trigonal Cd2 Mg1 Te3 (P3m1), ε_[112̄0] = -1.2%, uniaxial by PBEsol -> calculated lowest direct band-gap energy E_dir 0.960 eV
tetragonal F2 O1 Ti1 (P4/mmm), under 4.5 GPa pressure by HSE06 -> calculated band-gap energy 3.87 eV [lab value: F2 O1 Ti1 (cubic, Pm-3m) at ambient pressure: band gap = 2.97 eV (powder, UV-Vis diffuse reflectance)]
tetragonal Al1 Bi2 Co1 O6 (P4/mmm) by PBE -> volume 10.9 Å³ per atom
orthorhombic Ge1 Hf1 O4 (Cmmm) by MACE-MPA-0+D3(BJ) (machine-learned potential) -> lowest q = 0 optical phonon frequency ν_opt (minus sign if imaginary) 121.2 cm⁻¹
rhombohedral Al2 Cu3 Ni2 (R3m), ε_biax = -3% in the (0001) plane by PBEsol (remark: doubtful) -> strain energy 23.70 meV per atom, average in-plane normal stress (+ tensile, − compressive) -10.39 GPa
cubic Au1 Sn3 (Fm3̄m) by PBEsol (remark: doubtful: it includes the strain energy of another functional's geometry) -> E_form 0.05 eV atom⁻¹
tetragonal Ag1 In4 (I4/mmm) by PET-OMat-S (machine-learned potential) (remark: doubtful: it relaxed to a cell whose proportions differ from the given one's by over 8%) -> lowest q = 0 optical phonon frequency ν_opt (minus sign if imaginary) 13.87 cm⁻¹
CaGa2P2 (R-3m) by PET-OMat-S (machine-learned potential) -> volume 21.5 Å³ per atom
MnP-type FeAs, under 10 GPa pressure by PBE -> maximum distance from Fe to its first-shell neighbors 2.445 Å, volumetric strain -5.848 %
orthorhombic ordered GaP₀.₂₅As₀.₇₅ (Amm2) by r2SCAN -> electron effective mass m* 0.08 m_e [lab value: GaP0.25As0.75 (alloy, F-43m): electron mass = 0.15 m_e (5.7e+18 carriers per cm³, 300 K, n-type, reflectivity and Faraday rotation)]
β-Sn3N4 (P63/m), -1% biaxial strain in the (11-20) plane by PET-OMat-S+D3(BJ) (machine-learned potential) -> strain energy 1.737 meV per atom, average in-plane normal stress (+ tensile, − compressive) -1.672 GPa
monoclinic Ge1 O6 Sn1 Zn2 (C2/m), ε_[001] = -2%, uniaxial by r2SCAN (remark: doubtful) -> m_h* (harmonic average over directions) 1.449 m_e
cubic Cl6 K2 Mo1 (Fm3̄m), ε_biax = +0.75% in the (111) plane by PBE -> DOS within ~0.2 eV of E_F 0.562 states/eV per atom, degree of spin polarisation around E_F 100 %, maximum spin magnetic moment on a single atom 1.694 μB
monoclinic Cu2 Ge1 Se3 (Cm) by PW91 (remark: doubtful: it includes the strain energy of another functional's geometry) -> E_form -0.20 eV atom⁻¹ [lab value: Cu2 Ge1 Se3 (Cc): formation enthalpy = -173.9 kJ/mol, or -0.3004 eV/atom (powder, 298 K, EMF with a solid Cu+ electrolyte)]
EuSnN2 (P3m1) by MACE-MPA-0 (machine-learned potential) -> elastic stiffness coefficient c44 5.59 GPa, Poisson's ratio from the Hill-averaged bulk and shear moduli 0.454, longitudinal acoustic velocity (polycrystalline average) 3.313 km/s, polycrystalline transverse sound velocity 0.966 km/s, Θ_D (elastic) 125.2 K
orthorhombic Cd3 Se2 Te2 Zn1 (Amm2), ε_[001] = -3.6%, uniaxial by PET-OMAD-S+D3(BJ) (machine-learned potential) -> volume 28.3 Å³ per atom
tetragonal PbTiO3 (P4mm), -0.75% uniaxial strain along [110] by PBE -> average Poisson strain 0.375 %
cubic Bi2 Zn3 (Pn3̄m) by SevenNet-l3i5 (machine-learned potential) -> elastic stiffness coefficient c11 33.19 GPa, elastic stiffness coefficient c12 35.18 GPa, elastic stiffness coefficient c44 0.90 GPa
rhombohedral C1 Hf2 Si1 (R3̄m), ε_biax = -1% in the (0001) plane by SevenNet-0 (machine-learned potential) -> volume 15.6 Å³ per atom
MgPbO2, sheet, +3% biaxial strain in its plane by PBE -> calculated lowest direct band-gap energy E_dir 3.281 eV
rhombohedral Ca1 Cu4 Lu2 Zr1 (R3̄m), ε_[0001] = -1.5%, uniaxial by MACE-MPA-0 (machine-learned potential) -> strain energy 1.031 meV per atom, uniaxial normal stress (compression negative) -1.123 GPa
Ga2Pb (P-3m1) by PBEsol -> DOS within ~0.2 eV of E_F 0.390 states/eV per atom, mean carrier speed at the Fermi energy 13.09 10⁵ m/s
cubic O6 Pb2 Sn1 Ta1 (Fm3̄m) by PBEsol -> ρ_calc 9.912 g cm⁻³, average nearest-neighbor distance ⟨d_NN⟩ 2.183 Å, unit-cell edge length a 8.157 Å, mean Sn-site bond distance (CN = 6) 2.082 Å
I1 P1 Zr1, two-dimensional crystal, +2% in-plane biaxial strain by LDA -> lowest q = 0 optical phonon frequency ν_opt (minus sign if imaginary) 91.41 cm⁻¹